Calculated properties

C11b Cr<sub>2</sub>Al (I4/mmm), uniaxially strained by -2% along [100] by PET-MAD-S 1.6 (machine-learned potential) → volume 12.3 Å³/atom
monoclinic Au<sub>8</sub>Zn<sub>2</sub>Mg (C2/m), in the unit cell of Au<sub>8</sub>Zn<sub>2</sub>Ga by HSE → density of states within about 0.4 eV of the Fermi level 0.227 states/eV per atom
monoclinic C<sub>6</sub>H<sub>4</sub>Br<sub>2</sub>O<sub>2</sub>S (Pc) by r2SCAN+D3(BJ)-ATM → hole mass (harmonic mean over directions) 4.825 m_e
orthorhombic Na<sub>2</sub>SiSe<sub>3</sub> (Cmc2<sub>1</sub>), -1% equibiaxial strain in (001) by TASK → calculated band gap 3.69 eV
monoclinic MgAgInTe<sub>3</sub> (Cm) by HSE → density 5.115 g/cm³, mean distance to the nearest neighbour 2.781 Å, lattice constant a 15.18 Å, lattice constant b 4.580 Å, lattice constant c 6.508 Å, β of the conventional cell 115.3 °
rhombohedral Sc<sub>2</sub>SiSe (R-3m), uniaxially strained by -1.5% along [11-20] by GGA-PBEsol → calculated band gap 0.00 eV
monoclinic CuHgInTe<sub>3</sub> (Cm) by GGA-PBEsol (remark: without LO-TO splitting) → highest zone-center phonon 183 cm-1
tetragonal Pd<sub>5</sub>CuP (P4/mmm) by GGA-PBEsol → density of states within about 0.2 eV of the Fermi level 0.541 states/eV per atom
Nb6Mo (R-3) by PET-OMAD-S (machine-learned potential) → formation energy -0.02 eV/atom
rhombohedral La<sub>4</sub>RhLi<sub>2</sub>In (R-3m) by MACE-MPA-0 (machine-learned potential) → volume 27.2 Å³/atom
trigonal TaFe<sub>2</sub>P<sub>2</sub> (P-3m1) by r²SCAN → density 9.022 g/cm³, mean distance to the nearest neighbour 2.226 Å, lattice constant a 3.586 Å, lattice constant c 5.862 Å, mean distance from the Fe site to its 4 nearest neighbours 2.152 Å
orthorhombic KCu<sub>2</sub>PSe<sub>4</sub> (I222) by SevenNet-l3i5 (machine-learned potential) → formation energy -0.37 eV/atom
monoclinic Ti<sub>2</sub>CoSb (P2<sub>1</sub>/m) by DFT-LDA (remark: doubtful: it includes the strain energy of another functional's geometry) → formation energy -0.44 eV/atom
Ba3Nb2SnO9 (P-3m1), +1% biaxial strain in the (10-10) plane by r²SCAN → lattice constant c 7.194 Å, density 6.742 g/cm³, mean distance to the nearest neighbour 2.226 Å, shortest distance from Sn to its first shell of neighbours 2.070 Å, longest distance from Sn to its first shell of neighbours 2.085 Å, strain normal to the (10-10) plane -0.764 %
tetragonal Hf<sub>5</sub>Mn<sub>4</sub>Co (P4/mmm) by PBEsol+DMFT → largest lasting moment of a d shell in the paramagnet 0.720 μB, largest instantaneous moment of a d shell 2.013 μB, mass enhancement of the quasiparticles 1.524
C14H10N2 (P21/c), at 2 GPa by r2SCAN+D4 → volume 8.1 Å³/atom [observed: C14H10N2 (P21/c) at ambient pressure: volume = 9.51 Å³/atom (296 K, diffraction)]
tetragonal Mg<sub>4</sub>CuGa (I422), +1.6% equibiaxial strain in (110) by vdW-DF-cx → volume 19.6 Å³/atom
tetragonal In<sub>5</sub>AsSb<sub>4</sub> (I-4) by GGA-PBEsol (remark: without LO-TO splitting) → highest zone-center phonon 202 cm-1
trigonal Sr<sub>3</sub>MnBi<sub>2</sub>O<sub>9</sub> (P-3m1) by CHGNet 0.3.0 (machine-learned potential) → lowest optical phonon at the zone centre (negative if imaginary) -214.1 cm⁻¹
hexagonal IrNi<sub>3</sub>SiGe (P-6m2) by DFT-LDA → density of states within about 0.2 eV of the Fermi level 0.568 states/eV per atom
tetragonal VPd<sub>2</sub>Au (P4/mmm) by SevenNet-0 (machine-learned potential) (remark: without LO-TO splitting) → highest zone-center phonon 229 cm-1
monoclinic Fe<sub>2</sub>PdPtTe<sub>8</sub> (C2/m), +1% equibiaxial strain in (001) by r²SCAN (remark: doubtful: the cells may be in different spin or electronic states, so their differences needn't come from the stated change) → density of states within about 0.4 eV of the Fermi level 0.563 states/eV per atom, spin polarisation near the Fermi level -10.49 %, largest spin moment on one atom 2.446 μB, energy relative to the unstrained cell -1.658 meV/atom, mean in-plane stress, positive in tension 0.357 GPa
tetragonal magnesium tantalate (P4<sub>2</sub>/mnm) by HSE → lattice constant a 4.723 Å, lattice constant c 9.185 Å, density 7.816 g/cm³, mean distance to the nearest neighbour 1.987 Å, shortest distance from O to its first shell of neighbours 1.969 Å, longest distance from O to its first shell of neighbours 2.109 Å [observed: a = 4.713, c = 9.187 Å (trirutile)]
Mg2AgAlTe4 (I-42m), -1.5% biaxial strain in the (100) plane by HSE → lattice constant c 12.29 Å, density 4.518 g/cm³, mean distance to the nearest neighbour 2.684 Å, shortest distance from Te to its first shell of neighbours 2.619 Å, longest distance from Te to its first shell of neighbours 2.824 Å, strain normal to the (100) plane 1.898 %
triclinic CoRh<sub>3</sub>Sb<sub>4</sub>P<sub>4</sub> (P1) by MACE-MPA-0 (machine-learned potential) → formation energy -0.47 eV/atom
tetragonal AuNiP (P4/nmm) by MACE-MPA-0 (machine-learned potential) → lowest optical phonon at the zone centre (negative if imaginary) 39.86 cm⁻¹
Pt3PdS8 (R-3m) by rev-vdW-DF2 → formation energy -0.42 eV/atom
hexagonal PtMo<sub>2</sub>Se<sub>2</sub>Te<sub>4</sub> (P-6m2) by r2SCAN+rVV10 → formation energy -0.17 eV/atom
rhombohedral Ba<sub>2</sub>SrRuSe<sub>6</sub> (R-3) by MACE-MPA-0 (machine-learned potential) → lowest optical phonon at the zone centre (negative if imaginary) 47.33 cm⁻¹
trigonal Hf<sub>3</sub>S<sub>2</sub>Te<sub>4</sub> (P3m1) by LAK (remark: doubtful: it includes the strain energy of another functional's geometry) → formation energy -1.16 eV/atom
monoclinic ZnHgS<sub>2</sub> (P2<sub>1</sub>/m) by DFT-LDA → bulk modulus 18 GPa
Si4Ge3Sn (Amm2), at 1 GPa by HSE → lattice constant a 3.982 Å, lattice constant b 7.991 Å, lattice constant c 11.29 Å, density 4.150 g/cm³, mean distance to the nearest neighbour 2.416 Å, shortest distance from Sn to its first shell of neighbours 2.526 Å